NiGe (nickel germanide) (space group P213), -1% [111] uniaxial strain | PET-MAD-S 1.6 (machine-learned potential) | E(ε) − E(0): 0.432 meV atom⁻¹ | uniaxial stress (tension positive): -1.028 GPa
Cd6 S2 Se1 Te3 (space group Cm), -1% equibiaxial strain in (001) | DFT-PBEsol (remark: doubtful: the gap is so narrow that the bands may be inverted) | hole effective mass (harmonic mean over directions): 0.117 mₑ
C6H16O14 (space group P-1) | PET-MAD-S 1.6+D3(BJ) (machine-learned potential) | V/N: 7.2 Å³ per atom; vs expt.: volume 7.50 Å³/atom (295 K, diffraction)
gamma-Cu3Sn (space group Fm-3m) | DFT-r2SCAN | lattice constant a: 6.087 Å | crystal density: 9.111 g/cc | average nearest-neighbour interatomic distance: 2.636 Å | distance from tin to the closest atom in its first coordination shell: 2.636 Å | d_max from Sn to its first coordination shell: 2.636 Å; vs expt.: a = 6.11 Å (γ, cF16); Cu3Sn (phase not stated): density 8.9 g/cm³ (298 K)
As1 Ga2 In2 P3 (space group Pm), +0.75% equibiaxial strain in (001) | GFN1-xTB (tight binding) | V/N: 24.5 Å³ per atom
SbO2IF8 (space group P21/c), at 4 GPa | r2SCAN+D3(BJ) (remark: without LO-TO splitting) | highest Γ-point phonon frequency: 861 cm^-1
HfTi3O8 (space group Cm), +1% biaxial strain in the (001) plane | DFT-PBEsol | V/N: 12.1 Å³ per atom
Au1 Ga2 Ta1 (space group P4/mmm) | PET-OMat-S (machine-learned potential) | second-order elastic constant C44: 51.71 GPa | Hill-averaged Poisson ratio: 0.371 | isotropic aggregate VP: 3.869 km/s | transverse wave speed cT in a polycrystalline solid: 1.750 km/s | θD from elastic constants: 230.3 K
C3H5N9 (space group P-1), +1% equibiaxial strain in (001) | r2SCAN+D3(BJ) | CBM effective mass: 2.40 mₑ
C3 Hf5 Ta1 V1 (space group P3m1), under 3 GPa | DFT-r2SCAN | density of states within about 0.2 eV of the Fermi energy: 0.391 states/eV per atom | spin polarization near the Fermi level: 16.93 % | maximum spin magnetic moment on a single atom: 2.013 μB
In3 La2 S6 Y1 (space group C2/m), +2.25% equibiaxial strain in (010) | DFT-HSE06 | theoretical minimum direct band gap: 2.359 eV | hole effective mass (harmonic mean over directions): 0.353 mₑ | E(ε) − E(0): 6.776 meV atom⁻¹ | average of the two in-plane principal stresses (tension taken as positive): 1.768 GPa
Co1 Ta2 (space group I4/mcm), +3% axial strain along [110] at fixed cross-section | mTASK (remark: doubtful: the average over energy may be far from the value at the Fermi level itself, and can even change the other way) | density of states within about 0.2 eV of the Fermi energy: 0.818 states/eV per atom
Mn2 Ni3 Pt2 Ru3 (space group P4/mmm) | DFT-PBEsol (remark: without LO-TO splitting) | highest Γ-point phonon frequency: 269 cm^-1
Mn1 Pd4 Sc5 (space group P4/mmm), ferromagnetic order | DFT (LDA) | density of states within about 0.4 eV of the Fermi energy: 0.797 states/eV per atom | spin polarization near the Fermi level: -22.41 %
Al2Se3 (aluminum selenide) (space group I41md) | WC | hole effective mass (harmonic mean over directions): 0.577 mₑ
Hf1 Nb1 S3 Te1 (space group P3m1), +1.5% axial strain along [1-100] at fixed cross-section | DFT-HSE06 | theoretical band gap: 0.00 eV
Ba2PtNiS6 (space group Fm-3m) | TM | V/N: 20.9 Å³ per atom
ZrTiPd2 (space group P4/mmm), -0.5% biaxial strain in the (001) plane | LAK | density of states within about 0.2 eV of the Fermi energy: 0.817 states/eV per atom | ⟨vF⟩: 4.094 10⁵ m/s | E(ε) − E(0): 0.439 meV atom⁻¹ | average of the two in-plane principal stresses (tension taken as positive): -0.905 GPa
TaP (space group P63/mmc) | PET-OMAD-S (machine-learned potential) | bulk modulus B: 164 GPa; vs expt.: TaP (I41md): bulk modulus 225 GPa (synchrotron XRD in a diamond anvil cell)
Co2Ge (dicobalt germanide) (space group Pnma), -1.6% [010] uniaxial strain | PBEsol+DMFT | theoretical band gap: 0.00 eV; vs expt.: unstrained Co2Ge (hexagonal, P63/mmc): band gap 0 eV (metallic, no gap)
chalcopyrite AgInS2 (space group I-42d), -1.5% uniaxial strain along [110] | DFT-PBEsol | E(ε) − E(0): 0.878 meV atom⁻¹ | uniaxial stress (tension positive): -0.717 GPa
O1 Se1 Si1 (space group P31) | TASK | CBM effective mass: 1.20 mₑ
Rb3CoH6 (space group Fm-3m), +2.4% biaxial strain in the (111) plane | TASK | CBM effective mass: 0.84 mₑ
C4H7BrAtNS2 (space group Cc) | DFT-PBEsol (remark: doubtful: the cell isn't fully relaxed) | theoretical minimum direct band gap: 2.366 eV